Computed values

Crystal, Space group, Case, Theory, Computed bandgap [eV], expt.
rock-salt BaO, Fm-3m, -, GW (G0W0@PBE), 3.11, "band gap = 3.98 eV (NaCl structure, 2 K, direct, at X)"
SiO₂ (silica), P6₂22, biaxially strained by -3% in the (0001) plane, PBE0@PBE, 8.19, "unstrained SiO2 (hexagonal, P3121): band gap = 8.9 eV (direct)"
Al₃InP₂As₂, Pmm2, -, PBEsol, 1.06, -
Ga3AlO6, Cm, +1% uniaxial strain along [010], HSE06@PBE, 4.45, "Al0.5Ga1.5O3 (alloy, monoclinic beta, C2/m): band gap = 5.15 eV (film, XPS energy loss onset)"
CdZn₅Te₆ (cadmium zinc telluride), C222, -, PBE, 0.58, -
1T-tin diselenide, P3̄m1, uniaxial strain ε = +1% along [11̄00], LDA+SOC, 0.15, "unstrained SnSe2 (CdI2 type (C6), P-3m1): band gap = 1.0 eV (indirect)"
BN (boron nitride), Fmm2, biaxially strained by -2.4% in the (010) plane, HSE06@PBE, 4.75, "unstrained BN (phase not stated): band gap = 6.4 eV (300 K, indirect)"
KI, Fm-3m, -, r2SCAN, 4.59, band gap = 6.0 eV (rocksalt)